{"formula": "H4FeNBr3", "sg": "P63", "case": "point defect P(N), 1 out of 4", "xc": "r²SCAN", "calculated largest energy gap near the Fermi level [eV]": 0.934, "calculated electronic gap between occupied and empty levels [eV]": 0.257}
{"formula": "Ga2Mo2C", "sg": "P63/mmc", "case": "point defect O(C), 12.5% O substitution", "xc": "HSE06", "mean density of states in a window of roughly ±0.4 eV centred on EF [states/eV per atom]": 0.282}
{"formula": "elemental iron", "sg": "Fm-3m", "xc": "r²SCAN", "remark": "doubtful", "mean density of states in a window of roughly ±0.4 eV centred on EF [states/eV per atom]": 1.562}
{"formula": "ZnCoLa", "sg": "P-62m", "case": "(10-10)-oriented surface, 12.1-Å-thick slab", "xc": "SevenNet-l3i5 (machine-learned potential)", "surface energy γ [J m-2]": 0.81}
{"formula": "MnSbTe", "case": "sheet", "xc": "PBEsol", "mean density of states in a window of roughly ±0.4 eV centred on EF [states/eV per atom]": 0.546, "degree of spin polarisation around EF [%]": -12.84, "maximum site-projected spin moment [Bohr magnetons]": 2.655}
{"formula": "HfZrN2", "sg": "P-6m2", "case": "Ta substituting for Hf, 8.33% Ta", "xc": "PBEsol", "mean density of states in a window of roughly ±0.4 eV centred on EF [states/eV per atom]": 0.263}
{"formula": "Ni2CaP2O8", "sg": "R-3", "case": "point defect Na(Ca), 1 out of 4", "xc": "r²SCAN+rVV10", "total spin magnetic moment of the cell [Bohr magnetons]": 0.998, "maximum site-projected spin moment [Bohr magnetons]": 1.771}
{"formula": "Al5W", "sg": "P6322", "case": "point defect Cu(W), 1 out of 6", "xc": "r²SCAN", "mean density of states in a window of roughly ±0.4 eV centred on EF [states/eV per atom]": 0.272}
{"formula": "Cd2Zn2Se3Te", "sg": "R3m", "case": "(11-20) surface, 10.5 Å film", "xc": "HISS+SOC", "calculated min. direct gap [eV]": 2.258}
{"formula": "Na2CsH3", "sg": "Immm", "xc": "SevenNet-l3i5 (machine-learned potential)", "formation energy from the elements [eV/atom]": -0.16}
{"formula": "SnHf3Se8", "sg": "P2/m", "case": "neutral point defect O(i), 24-atom supercell", "xc": "r²SCAN+D3(BJ)", "calculated largest energy gap near the Fermi level [eV]": 0.564, "calculated electronic gap between occupied and empty levels [eV]": 0.564}
{"formula": "BaAuAl6", "sg": "P4/mmm", "case": "neutral Al interstitial, 32-atom cell, from the pure elements", "xc": "r²SCAN+SOC", "formation energy E_f [eV]": 1.36}
{"formula": "MgZrAl", "sg": "P-62m", "case": "Cd substituting for Al (next to 2 Al, 3 Mg and 6 Zr), 1 in 9", "xc": "HSEsol", "mean density of states in a window of roughly ±0.4 eV centred on EF [states/eV per atom]": 0.442}
{"formula": "Mn2YSi2", "sg": "I4/mmm", "xc": "PBEsol+SOC", "mean density of states in a window of roughly ±0.2 eV centred on EF [states/eV per atom]": 0.538, "maximum site-projected spin moment [Bohr magnetons]": 1.784, "largest absolute orbital contribution to an atom's magnetic moment [Bohr magnetons]": 0.028, "expt.": "ordered moment = 2.4 μB (for Mn, 80 K, neutron powder diffraction)"}
{"formula": "Ga2InN3", "sg": "Pmn21", "xc": "HSE06", "calculated largest energy gap near the Fermi level [eV]": 1.677, "calculated electronic gap between occupied and empty levels [eV]": 1.677}
{"formula": "Al4GaIn2P7", "sg": "Imm2", "case": "point defect Pb(In), 1 out of 4", "xc": "r²SCAN", "remark": "doubtful", "total spin magnetic moment of the cell [Bohr magnetons]": 0.333, "maximum site-projected spin moment [Bohr magnetons]": 0.049}